Computed values

formula & symmetry & system & lab value & functional & remark & volume [Å³/atom] \\
\hline
C$_{6}$H$_{8}$N$_{10}$O$_{10}$ & P$\bar{1}$, No. 2 & +1.6% (010) biaxial strain & unstrained C6H8N10O10 (P-1): volume = 10.11 Å³/atom (173 K, diffraction) & rVV10 & - & 10.1 \\
NaLiB2C2 & P-6m2 & +3% uniaxial strain along [0001] & - & PBEsol & - & 8.7 \\
W$_{3}$Ag$_{2}$Ni & P4/mmm, No. 123 & - & - & LDA & - & 14.5 \\
C$_{2}$H$_{6}$Zn & P2$_{1}$/c, No. 14 & pressure: 2 GPa & - & MACE-MPA-0+D3(BJ) (machine-learned potential) & doubtful: it relaxed to a cell whose proportions differ from the given one's by over 8% & 9.4 \\
C$_{14}$H$_{24}$N$_{2}$NiO$_{15}$P$_{4}$ & C2/c, No. 15 & pressure: 1 GPa & C14H24N2NiO15P4 (C2/c) at ambient pressure: volume = 9.56 Å³/atom (293 K, diffraction) & r2SCAN+rVV10 & - & 8.8 \\
Mn3Ni & Pm-3n & - & - & PBEsol & - & 10.3 \\
C54 RuAl$_{2}$ & - & +2% (001) biaxial strain & - & HSE06 & - & 14.0 \\
Ni$_{5}$In$_{2}$ & Cccm, No. 66 & +1.5% (001) biaxial strain & - & r²SCAN & - & 13.5 \\
SnGeS$_{2}$ & P4/mmm, No. 123 & - & - & SevenNet-l3i5 (machine-learned potential) & - & 22.7 \\
La$_{2}$MnPd$_{3}$P$_{4}$ & P$\bar{4}$m2, No. 115 & - & - & PBEsol & not the ground state & 17.3 \\
Cu$_{2}$HgSiTe$_{4}$ & Pmn2$_{1}$, No. 31 & - & - & PBEsol & - & 27.4 \\
Na$_{4}$C$_{4}$P$_{3}$N & Amm2, No. 38 & - & - & r²SCAN & - & 20.9 \\
Al$_{2}$AsBi & I$\bar{4}$2d, No. 122 & - & - & PBEsol & - & 27.0 \\
Mg2TiPb & P4/mmm & - & - & PBEsol & - & 20.2 \\
Zr$_{3}$Rh$_{2}$PdAlIn$_{2}$ & Amm2, No. 38 & +1% (001) biaxial strain & - & HSE06 & - & 18.6 \\
Sr$_{2}$In$_{6}$Sn & P$\bar{3}$m1, No. 164 & - & - & HSE06 & - & 28.9 \\